Calculated properties

formula & space group & case & method & remark & result & observed \\
\hline
Ca3Ga3Si2SbO14 & P321 & +3% biaxial strain in the (0001) plane, other dimensions held & DFT (r2SCAN) & - & calculated minimum direct band gap 4.107 eV & - \\
C34H26 & P-1, no. 2 & - & DD-RSH-CAM & - & calculated minimum direct band gap 3.525 eV & - \\
tetragonal CaO3Ti perovskite & - & +2.4% strain applied along the [100] axis & PBE0 & - & calculated minimum direct band gap 4.510 eV & unstrained CaO3Ti (orthorhombic perovskite, Pnma): smallest direct gap 3.5 eV (Gamma-Gamma, approximate) \\
Al2GaN3 & P3m1, no. 156 & - & WC & - & calculated minimum direct band gap 3.038 eV & Al2GaN3 (alloy, P63mc): band gap 4.87 eV (film, optical transmittance and reflectance) \\
β-O7V2Zn2 & - & biaxially strained by -3% in the (001) plane & hybrid DFT (HSE06) & - & calculated minimum direct band gap 4.032 eV; hole effective mass mh* harmonically averaged over directions 2.118 m₀ & - \\
C28H30O2S2 & P-1, no. 2 & under 2 GPa pressure & SCAN+rVV10 & - & calculated minimum direct band gap 0.829 eV & - \\
CdI2-type NiO2 & - & +1.6% strain along [1-100], no Poisson relaxation & optB88-vdW & doubtful: it relaxed to a cell whose proportions differ from the given one's by over 8% & calculated minimum direct band gap 1.012 eV & - \\
InGa3Al2As2Sb4 & P1 & - & HSE12 & - & calculated minimum direct band gap 1.233 eV & - \\
Li2AgF3 & P-3m1 & at 6 GPa & r2SCANh & - & calculated minimum direct band gap 3.969 eV; median of the optical transition energies 12.15 eV & - \\
Al5As5InP & P3m1, no. 156 & - & M05-2X & - & calculated minimum direct band gap 4.092 eV & - \\
Ge3Se5Sn3Te & P4mm, no. 99 & - & r2SCANh & - & calculated minimum direct band gap 0.734 eV & - \\
C6H10ClNPbS2 & P-1, no. 2 & - & DFT (LDA) & - & calculated minimum direct band gap 3.049 eV & - \\